orthorhombic ordered Ta0.5Nb0.5P (Pmm2, orthorhombic), Pmm2 order with 38% unlike pairs
functional: RPBE
density of states within about 0.4 eV of the Fermi energy: 0.222 states/eV per atom

orthorhombic Co3 Ga9 Lu2 (Cmcm, orthorhombic)
functional: GGA-PBE
largest local magnetic moment (spin contribution): 0.000 μ_B

hexagonal Hf1 N2 W1 (P-6m2, hexagonal)
functional: LAK
density of states within about 0.2 eV of the Fermi energy: 0.299 states/eV per atom

2H-Si0.5Ge0.5, +2.4% biaxial strain in the (0001) plane
functional: GGA-PBEsol
strain energy per atom: 14.69 meV/atom
mean in-plane normal stress in the tension-positive convention: 4.344 GPa

cubic In2 Lu1 Sm1 (Fm-3m, cubic)
functional: r²SCAN
remark: not the ground state
magnetic moment per atom: 1.48 μ_B/atom

hexagonal In7 P1 (P-6m2, hexagonal)
functional: GGA-PBEsol
volume: 24.0 Å^3/atom

orthorhombic Ag2 Cu4 Ga1 Sn1 (Amm2, orthorhombic), +2% biaxial strain in the (010) plane
functional: MACE-MPA-0 (machine-learned potential)
strain energy per atom: 1.521 meV/atom
mean in-plane normal stress in the tension-positive convention: 0.785 GPa

orthorhombic Ag2 Mg1 (Immm, orthorhombic), -1.5% uniaxial strain along [001]
functional: LDA
unit cell dimension a: 3.023 Å
cell parameter along the b axis: 3.822 Å
c-axis lattice parameter: 8.584 Å
density: 8.037 g/cm3
mean nearest-neighbour (NN) spacing: 2.825 Å
distance from magnesium to the closest atom in its first coordination shell: 2.825 Å

Nb4C2PS (P-6m2), +2.4% biaxial strain in the (0001) plane
functional: GGA-PBE
unit cell dimension a: 3.382 Å
c-axis lattice parameter: 11.39 Å
density: 6.751 g/cm3
mean nearest-neighbour (NN) spacing: 2.332 Å
distance from sulfur to the closest atom in its first coordination shell: 2.641 Å
d_max from S to its first coordination shell: 2.641 Å

Na2PtO3 (Fddd), -3% biaxial strain in the (001) plane, other dimensions held
functional: GGA-PBE
hole effective mass mh* harmonically averaged over directions: 1.961 m_0
strain energy per atom: 17.13 meV/atom
mean in-plane normal stress in the tension-positive convention: -8.062 GPa

trigonal Ag3 Al7 Co4 (P3m1, trigonal)
functional: EAM (force field)
remark: doubtful: it relaxed to a cell whose proportions differ from the given one's by over 8%
C44: 27.69 GPa
Poisson's ratio (Voigt–Reuss–Hill average): 0.339
polycrystalline longitudinal elastic wave velocity vl: 4.992 km/s
polycrystalline transverse sound velocity: 2.467 km/s
Debye temperature ΘD from the average sound velocity: 333.4 K

In1 S1, 2D sheet, on the lattice of InSe
functional: GGA-PBE
remark: without LO-TO splitting
highest-frequency Γ mode without LO–TO splitting: 252 cm^-1

CsCl-type CaCd
functional: LDA
volume: 24.8 Å^3/atom

VO2 (Imma), spins alternating (010) planes
functional: GGA-PBEsol
magnetic moment per atom: 0.00 μ_B/atom

monoclinic O4 Pb1 Sn3 (Cm, monoclinic), at 0.5 GPa
functional: rev-vdW-DF2
CBM effective mass: 0.29 m_0

hexagonal Cu6 Pt1 Rh1 (P-6m2, hexagonal)
functional: SevenNet-l3i5 (machine-learned potential)
remark: without LO-TO splitting
highest-frequency Γ mode without LO–TO splitting: 236 cm^-1

hexagonal Mo1 S1 Se1 (P63mc, hexagonal)
functional: GFN1-xTB (tight binding)
remark: doubtful: it relaxed to a cell whose proportions differ from the given one's by over 8%
ΔE vs. P3m1 order: 1.129 meV/atom

trigonal ordered Ga0.5In0.5Sb (P3m1, trigonal), -2% biaxial strain in the (0001) plane
functional: LDA
volume: 29.8 Å^3/atom

ordered W0.5Mo0.5Te2, 2D sheet, -1.5% biaxial strain in its plane
functional: GGA-PBE
calculated Eg: 0.00 eV

trigonal ordered Na0.5Li0.5S (P3m1, trigonal)
functional: GGA-PBEsol
formation energy per atom: -0.87 eV per atom

Ti4S4Te3Se, sheet
functional: GGA-PBEsol
workfunction: 4.81 eV

rocksalt InN (Fm-3m, cubic)
functional: GFN1-xTB (tight binding)
remark: without LO-TO splitting
highest-frequency Γ mode without LO–TO splitting: 256 cm^-1
lab value: InN (F-43m): highest zone-centre phonon = 457 cm⁻¹ (film, Raman scattering)

theta-Al2O3
functional: GGA-PBEsol
volume: 9.5 Å^3/atom
lab value: volume = 9.37 Å³/atom (diffraction)

tetragonal Cu1 Nb2 Ru1 (P4/mmm, tetragonal)
functional: r²SCAN
volume: 15.4 Å^3/atom

MgAl2As2 (R-3m)
functional: GGA-PBE
unit cell dimension a: 3.906 Å
c-axis lattice parameter: 24.89 Å
density: 3.457 g/cm3
mean nearest-neighbour (NN) spacing: 2.583 Å

rhombohedral B2 O7 Pb1 Sc2 (R32, rhombohedral)
functional: MACE-MPA-0 (machine-learned potential)
remark: without LO-TO splitting
highest-frequency Γ mode without LO–TO splitting: 1161 cm^-1

monoclinic Al1 Fe1 O6 Sc2 (C2/m, monoclinic)
functional: GGA-PBEsol
remark: doubtful
largest local magnetic moment (spin contribution): 2.022 μ_B

SnPbS2 (P4/mmm), +3% shear strain between [110] and [001]
functional: revPBE
strain energy per atom: 1.505 meV/atom
shear stress τ: 0.598 GPa

monoclinic O6 Se2 Ti1 (P21/c, monoclinic), +3% biaxial strain in the (100) plane
functional: SevenNet-0 (machine-learned potential)
volume: 15.8 Å^3/atom
lab value: unstrained O6 Se2 Ti1 (P21/c): volume = 13.75 Å³/atom (diffraction)

hexagonal Co6 Ge3 Si3 Zr1 (P-6m2, hexagonal)
functional: GGA-PBEsol
formation energy per atom: -0.57 eV per atom

hexagonal As1 Mn2 P2 (P63/mmc, hexagonal), on the lattice of Mn2SbP2
functional: LDA
magnetic moment per atom: 0.88 μ_B/atom

monoclinic Al1 O3 Sc1 (Cm, monoclinic)
functional: rigid-ion Morse (force field)
volume: 10.6 Å^3/atom
lab value: Al1 O3 Sc1 (Pnma): volume = 9.30 Å³/atom (293 K, diffraction)